Simulation summary

| Formula | Space group | Case | Method | Remark | Highest Γ-point phonon frequency [cm^-1] | experiment |
|---|---|---|---|---|---|---|
| Al6Zn2Ru | P-62m, No. 189 | - | PET-OMat-S (machine-learned potential) | without LO-TO splitting | 342 | - |
| AlZn2AgTe4 | I-42m, No. 121 | at 1.5 GPa | HSEsol | without LO-TO splitting | 333 | - |
| Heusler GaIr2Mn | - | - | HSE06 | without LO-TO splitting | 263 | - |
| Cd4SSeTe2 | R3m, No. 160 | - | PBEsol | without LO-TO splitting | 264 | - |
| Al2GaB2P5 | R3m, No. 160 | - | r2SCAN | without LO-TO splitting | 760 | - |
| Cd2Ba4Sb3P | Cm, No. 8 | using the Ba4Zn2Sb3P cell parameters | r2SCAN | without LO-TO splitting | 245 | - |
| Ir3CoSb4Se4 | R3, No. 146 | - | r2SCAN | without LO-TO splitting | 257 | - |
| ZnSbAs | P3m1, No. 156 | - | PET-OMAD-S (machine-learned potential) | without LO-TO splitting | 158 | - |
| AlGaPAs | R3m, No. 160 | - | r2SCAN | without LO-TO splitting | 428 | - |
| Cd3Ag3Al2 | P-62m | - | PBEsol | without LO-TO splitting | 259 | - |
| Pt3Nb2Ta | P4/mmm, No. 123 | - | MACE-MPA-0 (machine-learned potential) | without LO-TO splitting | 204 | - |
| Al4As3Sb | P3m1, No. 156 | using the Ga4As3Sb cell parameters | PBEsol | without LO-TO splitting | 378 | - |
| In2PdZr | P4/mmm, No. 123 | - | PET-MAD-S 1.6 (machine-learned potential) | without LO-TO splitting | 173 | - |
| AgSr2P | R-3m, No. 166 | - | PBEsol | without LO-TO splitting | 213 | - |
| Ga2HgSc3 | P4/mmm, No. 123 | - | HSE06 | without LO-TO splitting | 231 | - |
| PdK2H6 | Fm-3m, No. 225 | - | MACE-MPA-0 (machine-learned potential) | without LO-TO splitting | 1951 | - |
| ScLuTe2BrCl | Pmm2, No. 25 | - | PET-OMAD-S+D3(BJ) (machine-learned potential) | without LO-TO splitting | 282 | - |
| Cd3PbSeTe3 | Pmm2, No. 25 | - | r2SCAN | without LO-TO splitting | 162 | - |
| B2Cl3I3 | Pm, No. 6 | - | PET-OMat-S+D3(BJ) (machine-learned potential) | without LO-TO splitting | 909 | - |
| thortveitite (scandium disilicate) | - | (001) biaxial strain, ε = -1.2% | PBEsol | without LO-TO splitting | 1145 | - |
| Na2Ca2SeTeF2 | P4mm, No. 99 | - | SevenNet-0 (machine-learned potential) | without LO-TO splitting | 309 | - |
| HfHgCl6 | R-3, No. 148 | uniaxial strain ε = +3% along [0001] | PBEsol | without LO-TO splitting | 332 | - |
| Al3GaCu2 | P-4m2, No. 115 | - | HSE06 | without LO-TO splitting | 308 | - |
| V2InLuO8 | I-4m2, No. 119 | - | PBEsol | without LO-TO splitting | 917 | - |
| Zr2Hf3S6Se4 | P3m1, No. 156 | at 2 GPa | rVV10 | without LO-TO splitting | 332 | - |
| Ni2Ge2STe3 | R3m, No. 160 | - | MACE-MPA-0 (machine-learned potential) | doubtful: it relaxed to a cell whose proportions differ from the given one's by over 8%; without LO-TO splitting | 210 | - |
| WMoSi4 | Cmmm, No. 65 | using the MoWGe4 cell parameters | r2SCAN | without LO-TO splitting | 368 | - |
| Bi2GeSb2Te7 | P-3m1, No. 164 | - | rVV10 | without LO-TO splitting | 155 | - |
| WCdBa2O6 | I4/m, No. 87 | at 2 GPa | HSE06 | without LO-TO splitting | 860 | WCdBa2O6 (Fm-3m) at ambient pressure: highest zone-centre phonon = 845 cm⁻¹ (powder, Raman) |
| double perovskite tricalcium tungstate | - | - | PET-OMat-S (machine-learned potential) | without LO-TO splitting | 770 | highest zone-centre phonon = 811 cm⁻¹ (powder, Raman) |
| Mo4Ag | I4/m | - | PET-OMat-S (machine-learned potential) | without LO-TO splitting | 219 | - |
| TiHfSi | Ima2, No. 46 | - | PET-OMat-S (machine-learned potential) | without LO-TO splitting | 379 | - |